Calculated properties

Within DFT-PBEsol, ordered Ga0.25Al0.75N (P-43m, no. 215) is found to have a volume of 10.7 Å³ per atom.
Within DFT-PBEsol, Ga4O7Sr (C2/c, no. 15) (uniaxial strain ε = -0.8% along [001]) is found to have a volume of 14.2 Å³ per atom. As measured, unstrained Ga4O7Sr (C2/c) has a volume of 14.11 Å³/atom (diffraction).
PbNb2O6 (C2/m) (-3% biaxial strain in the (001) plane) was studied in DFT-PBEsol, where its volume equals 14.2 Å³ per atom. In experiments on unstrained PbNb2O6 (R3m), the volume is 13.62 Å³/atom (diffraction).
Cu3Se2TaTe2 (Cmm2, no. 35) was studied in DFT-PBEsol, where its volume equals 23.5 Å³ per atom.
Within DFT (LDA), LiInTe2 (P-3m1) (+0.75% uniaxial strain along [11-20]) is found to have a volume of 25.3 Å³ per atom.
Within DFT-PBEsol, L12 NbRu3 is found to have a volume of 14.3 Å³ per atom.
Within DFT-HSE06, Al3AsGaN3 (Pm, no. 6) (uniaxial strain ε = +1.6% along [100]) is found to have a volume of 13.2 Å³ per atom.
Within DFT-r2SCAN, Bi2FLuO4 (C2/m, no. 12) is found to have a volume of 14.4 Å³ per atom.
Within DFT-HSE06, SnV2 (I4/mmm, no. 139) is found to have a volume of 15.4 Å³ per atom.
Within rMS-RPBEl, Ba2Au3Si (Pmm2) is found to have a volume of 28.2 Å³ per atom.
Within DFT-r2SCAN, MgCd5S2Te4 (P3m1) (at 3 GPa) is found to have a volume of 29.6 Å³ per atom.
Within PET-OMAD-S (machine-learned potential), MgPb3S5Sn (R3m, no. 160) is found to have a volume of 23.6 Å³ per atom.
ordered Ga0.8Al0.2As (I-4, no. 82) was studied in DFT-r2SCAN, where its volume equals 22.8 Å³ per atom.
Within DFT (LDA), InNb3 (Pm-3n, no. 223) (under an applied pressure of 6 GPa) is found to have a volume of 17.5 Å³ per atom. Experimentally, InNb3 (Pm-3n) at ambient pressure has a volume of 18.64 Å³/atom (diffraction).
Within DFT-PBEsol, Cs3HTe (Pm-3m, no. 221) is found to have a volume of 38.8 Å³ per atom.
AsAuSr2 (Fm-3m, no. 225) was studied in SOGGA, where its volume equals 26.2 Å³ per atom.
ordered Zn0.5Hg0.5Se0.75Te0.25 (P3m1, no. 156) was studied in DFT-r2SCAN, where its volume equals 27.5 Å³ per atom.
AuGaIn2O6 (P-1, no. 2) was studied in MACE-MPA-0 (machine-learned potential), where its volume equals 12.1 Å³ per atom.
Within SevenNet-l3i5+D3(BJ) (machine-learned potential), ordered Cs0.5K0.5SbO2 (C2, no. 5) (remark: doubtful: it relaxed to a cell whose proportions differ from the given one's by over 8%) is found to have a volume of 21.9 Å³ per atom.
CdHg3ZnS5 (R3m) was studied in AM05, where its volume equals 24.3 Å³ per atom.
Within SCAN, Mo4ScTa (F-43m, no. 216) is found to have a volume of 17.3 Å³ per atom.
Within PET-MAD-S 1.6 (machine-learned potential), Si-III ((111) in-plane biaxial strain of +0.5%) is found to have a volume of 18.5 Å³ per atom. Experiment gives unstrained Si (Ia-3) a volume of 18.26 Å³/atom (diffraction).
Within DFT-r2SCAN, CGa4O4 (I-4, no. 82) is found to have a volume of 12.9 Å³ per atom.
ZnTe (F-43m) (-1.6% uniaxial strain along [111]) was studied in DFT-r2SCAN, where its volume equals 28.3 Å³ per atom. When unstrained ZnTe (F-43m) is measured, the volume is 28.08 Å³/atom (diffraction).